| Compound | Space group | Theory | Result | lab value |
|---|---|---|---|---|
| Pd4CuZn5 | P4/mmm | r2SCAN | unscreened free-electron (Drude) plasma energy 6.97 eV; unscreened plasma energy (minimum over polarisation directions) 6.59 eV; energy of the lowest plasmon mode 11.80 eV; LSPR quality factor −ε′/ε″ (λ = 633 nm) 1.2; solar absorptance of an opaque sample 28 %; daylight transmission at 10 nm thickness 42 % | - |
| La8Rh3Ir2 | C2/m | r2SCAN | K 34.4 GPa | - |
| CsNaInI3 | P21/m | r2SCAN+rVV10 | absolute value of eQV_zz/h at the sodium nucleus 0.611 MHz; maximum sodium nuclear quadrupole resonance (NQR) frequency 0.328 MHz; EFG tensor eigenvalue Vzz for In 3.33 ×10²¹ V/m²; EFG asymmetry (In) 0.88; absolute value of eQV_zz/h at the indium nucleus 62.2 MHz; maximum indium nuclear quadrupole resonance (NQR) frequency 9.69 MHz | - |
| Bi6MnSe10 | R-3m | r2SCAN+rVV10 shifted to the HSE06 gap | ordinary index no at 589 nm (E ⊥ c) 5.62; index of refraction along c at a wavelength of 589 nm 4.87 | - |
| MnCo5 | C2/m | r2SCAN | shortest Co–Co distance 2.42 Å; distance between the nearest manganese and cobalt atoms 2.47 Å | - |
| Mg2RhPt5 | Pbam | r2SCAN | E_f -0.6 eV atom⁻¹ | - |
| KMoO2(AsO4) | Pnma | r2SCAN | hole effective mass along the b axis 3.1 m0; hole effective mass along the a axis 6.5 m0; hole effective mass along the c axis 9.3 m0 | - |
| LiLa2Rh4P3 | P-4m2 | r2SCAN | imaginary dielectric function ε2 (interband only) at 3 eV 15; imaginary dielectric function ε2 (interband only) at 5 eV 8.5 | - |
| NaSc3Cl8 | R-3m | r2SCAN+rVV10 | EFG tensor eigenvalue Vzz for Na 0.07 ×10²¹ V/m²; EFG asymmetry (Na) 0.00; absolute value of eQV_zz/h at the sodium nucleus 0.174 MHz; maximum sodium nuclear quadrupole resonance (NQR) frequency 0.087 MHz; EFG tensor eigenvalue Vzz for Sc -0.38 ×10²¹ V/m²; EFG asymmetry (Sc) 0.33 | - |
| triclinic ZnMoO4 | - | GW (G₀W₀@r2SCAN) | calculated smallest direct band-gap energy Eg,dir 6.00 eV; QP weight at the VBM 0.76; quasi-particle pole strength at the conduction band bottom 0.79; calculated SOC-corrected band gap 5.93 eV; calculated Eg^dir (with SOC) 5.99 eV | optical gap = 3.96 eV (roughly, as the cut-off of a 2 mm thickness, at an unstated temperature, by optical transmission, on a single crystal) |
| Ba3F8 | Cm | r2SCAN | shortest F–F distance 1.94 Å; distance between the nearest barium and fluorine atoms 2.52 Å | - |
| SrZn2In3 | C2/m | r2SCAN | unscreened free-electron (Drude) plasma energy 4.31 eV; unscreened plasma energy (minimum over polarisation directions) 2.41 eV; energy of the lowest plasmon mode 11.16 eV; LSPR quality factor −ε′/ε″ (λ = 633 nm) 0.35; solar absorptance of an opaque sample 31 %; daylight transmission at 10 nm thickness 17 % | - |